{"formula": "TiNb2Fe2Pd", "sg": "I4mm, no. 107", "xc": "DFT-r2SCAN", "volumetric mass density [g cm⁻³]": 8.707, "average nearest-neighbour interatomic distance [angstrom]": 2.607, "a-axis length [angstrom]": 4.076, "unit-cell edge length c [angstrom]": 20.74, "average distance between Ti and its 8 nearest neighbours [angstrom]": 2.620, "average distance between Nb and its 8 nearest neighbours [angstrom]": 2.703}
{"formula": "ordered ScSb0.2P0.8", "sg": "Immm, no. 71", "case": "cell parameters taken from Y5SbP4", "xc": "DFT-PBEsol", "calculated electronic band gap [eV]": 0.00}
{"formula": "TiAg5", "sg": "P4/mmm", "case": "on the lattice of HfAg5", "xc": "DFT-HSE06", "DOS near EF (about ±0.2 eV) [states/eV per atom]": 0.353, "spin polarisation in the vicinity of the Fermi level [%]": 8.47, "largest atomic spin magnetic moment [μB]": 1.210}
{"formula": "Ir2SbAsSe2", "sg": "P21, no. 4", "xc": "DFT-PBEsol", "remark": "without LO-TO splitting", "highest-frequency Γ mode without LO–TO splitting [1/cm]": 259}
{"formula": "CdHg2ZnTe4", "sg": "P-4m2", "case": "-1% biaxial strain in the (110) plane", "xc": "Stillinger-Weber (force field)", "cell volume per atom [Å³ per atom]": 32.1}
{"formula": "TaSi3CGe3", "sg": "Pmm2, no. 25", "xc": "DFT-PBEsol", "minimum optical phonon frequency ω_min at the Γ point (imaginary modes negative) [1/cm]": -48.83}
{"formula": "Cu2GeS3", "sg": "Imm2", "case": "on the lattice of Cu2GeSe3", "xc": "DFT-r2SCAN", "calculated electronic band gap [eV]": 0.00, "measured": "unstrained Cu2GeS3 (Cc): band gap = 1.59 eV (exciton photoluminescence)"}
{"formula": "Na2BaSiSe4", "sg": "I-42m, no. 121", "xc": "PET-OMAD-S+D3(BJ) (machine-learned potential)", "cell volume per atom [Å³ per atom]": 26.0}